With r²SCAN, we obtain for HfNbSb (space group #139) a volume of 20.9 Å³ per atom.
Calculations on As11Br12CuS12 (space group #1) with HSE06+D3 yield a calculated band gap with spin-orbit coupling of 0.94 eV, a density of 4.24 g/cm³ and an energy above competing phases of 57 meV/atom.
Calculations on a Fe3O4(001) slab (space group #166) with r2SCAN+U+rVV10 yield a surface energy of 0.47 J/m².
Calculations on interstitial O in TiP-type HfAs (space group P63/mmc) with r²SCAN yield a binding energy of one added O atom of 2.07 eV, a volume that one added O atom takes up of 10.4 Å³ and a change of the cell's net moment with one O atom added of 0.00 μB.
Calculations on an Al3AsS3(130) slab (space group #36) with r2SCAN+rVV10 yield a surface energy of 0.72 J/m².
With r2SCAN+rVV10, we obtain for Ru8Sn2Ta3Ti3 (space group #221) (remark: the magnetic order is undecided) a net moment of 0.05 μB per atom.
With r²SCAN, we obtain for B6Co12GaMg2Ni8 (space group #225) a net moment of 0.69 μB per atom.
With LDA, we obtain for Ge13Ru4Sm3 (space group #223) (compare: mixture) (remark: 4f levels left out) a volume in LDA of 17.69 Å³ per atom and a formation energy in LDA of -0.487 eV per atom. In the lab, it shows a volume of 18.32 Å³/atom (diffraction).
With HSE06, we obtain for Cs2PtTe3 (space group P21/m) a calculated band gap of 1.48 eV.
With r2SCAN+D4, we obtain for As3O15Ta2V (space group #9) a bulk modulus of 68 GPa.
Calculations on KMnTe2 (space group #119) with r²SCAN yield a calculated band gap of 0.00 eV.
Calculations on a C4Hf2NbTa(001) slab (space group #74) with r²SCAN yield a surface energy of 1.75 J/m².
Calculations on the (0001) surface of Cs3Sc8Zr4O8N8 (space group P321) with r²SCAN yield a work function of 2.14 eV.
With the study of a defect (r2SCAN+rVV10, against HSE06's band edges), we obtain for H at an interstitial site (H_i) in AgGaTe3Zn (space group #8) a defect's formation energy in mid-gap, under the growth that favours it of 1.79 eV.
With r²SCAN, we obtain for O8W3Zr (space group #186) a density of 8.70 g/cm³, an energy above competing phases of 116 meV/atom and a cohesive energy of 6.76 eV/atom.
Calculations on O2Sr (space group #142) with r²SCAN yield a calculated band gap of 3.99 eV.
With r²SCAN, we obtain for a C3O2W4(11-20) slab (space group #166) a work function of 4.74 eV.
With r²SCAN, we obtain for an As2Au2Ca2Tb(01-18) slab (space group #166) a surface energy of 0.55 J/m².
Calculations on Li10Mg9Ta4O24 (space group P1) with r²SCAN yield a density of 5.20 g/cm³ and an energy above competing phases of 9 meV/atom.
Calculations on MnN32NbSr24W6 (space group #8) with r2SCANh yield a net moment of 0.00 μB per atom.
With PBEsol, we obtain for a CaIrSi(102) slab (space group #62) a surface energy of 1.16 J/m².
Calculations on Ag4Sb2Sr (space group #166) with PBEsol yield a net moment of 0.00 μB per atom.
With r²SCAN, we obtain for Ba2S3Zn (space group #62) a mean surface energy of the equilibrium shape of 0.47 J/m², a share of the equilibrium shape on its main form of face of 52 %, a flatness of the equilibrium shape of 1.03, an elongation of the equilibrium shape of 1.49, a sphericity of the equilibrium shape of 0.88 and a formation energy of a 5 nm particle of -1.854 eV per atom.
Calculations on a neutral vacant Ti site (Va_Ti) in Ag2AlTi2 (space group #139) with r²SCAN yield a change of the net moment by a vacancy of 3.16 μB.